{"compound": "LiTaNbS4", "space_group": "P2/m", "method": "DFT-LDA", "formation energy [eV/atom]": -1.2}
{"compound": "SrThN2", "space_group": "P6_3/mmc, no. 194", "method": "r2SCAN+rVV10", "total magnetic moment per atom [μ_B/atom]": 0.0}
{"compound": "GaO(OH) (gallium oxyhydroxide)", "space_group": "R3m, no. 160", "method": "GGA-PBEsol", "formation energy [eV/atom]": -1.6, "experiment": "GaO(OH) (Pnma): formation enthalpy -705.1 kJ/mol (powder, from solubility measurements and heat-capacity entropy)"}
{"compound": "antiperovskite Ca3PbO", "space_group": "Pm-3m, no. 221", "method": "r2SCAN meta-GGA", "total magnetic moment per atom [μ_B/atom]": 0.0}
{"compound": "Li2AgIn", "space_group": "F-43m, no. 216", "method": "GGA-PBEsol", "electron-phonon resistivity at 300 K [μΩ·cm]": 8}
{"compound": "Pb2CuIn3Se7", "space_group": "Cm, no. 8", "method": "r2SCAN meta-GGA", "static relative permittivity": 43}
{"compound": "LiCm2HO3", "space_group": "Immm, no. 71", "method": "r2SCAN meta-GGA", "site magnetic moment (max.) [μ_B]": 6.38, "μ_0M_s [T]": 0.00, "energy gain of the FM state over the most stable alternative spin configuration [meV per magnetic atom]": -32}
{"compound": "SrCaSi", "space_group": "Pnma, no. 62", "method": "G0W0 with spin-orbit coupling", "calculated energy gap [eV]": 1.0}
{"compound": "BeV2O6", "space_group": "C2/c, no. 15", "method": "r2SCAN+rVV10", "volume [Å3/atom]": 13}
{"compound": "Bi2(CN2)3", "space_group": "R-3c, no. 167", "method": "r2SCAN meta-GGA", "static relative permittivity": 32}
{"compound": "HfNiH3", "space_group": "Cmcm, no. 63", "method": "r2SCAN, harmonic", "nickel mean force constant ⟨F⟩ calculated with r2SCAN [N/m]": 137}
{"compound": "rock-salt MnN", "space_group": "Fm-3m", "method": "r2SCAN meta-GGA", "volume [Å3/atom]": 9}
{"compound": "YAuO2", "space_group": "R-3m", "method": "G0W0 from r2SCAN (with r2SCAN's spin-orbit coupling added)", "smallest direct bandgap in single-shot GW (G₀W₀) with spin–orbit effects [eV]": 3.90, "calculated G0W0+SOC direct–fundamental gap difference [eV]": 0.00}
{"compound": "RbH (rubidium hydride)", "space_group": "Cmcm, no. 63", "method": "r2SCAN meta-GGA", "total magnetic moment per atom [μ_B/atom]": 0.0}
{"compound": "Fe3Ru4Ge", "space_group": "Im-3m, no. 229", "method": "r2SCAN meta-GGA", "ρ [g/cm³]": 10.22, "decomposition energy (negative if stable) [meV atom⁻¹]": 27, "energy of cohesion [eV/atom]": 5.47, "DOS at EF [per eV per atom]": 0.69}
{"compound": "millerite (nickel(II) sulfide)", "space_group": "R3m, no. 160", "method": "r2SCAN meta-GGA", "transport spin polarisation Pt (negative for minority spin) [%]": 0.0, "minimum directional plasma frequency [eV]": 1.34, "maximum directional plasma frequency ωp,max [eV]": 4.88, "bulk resistivity times mean free path, ρ0λ [10⁻¹⁶ Ω m²]": 20.4, "minimum ρλ over the transport axes [10⁻¹⁶ Ω m²]": 8.2, "worst-axis ρλ product [10⁻¹⁶ Ω m²]": 79.8}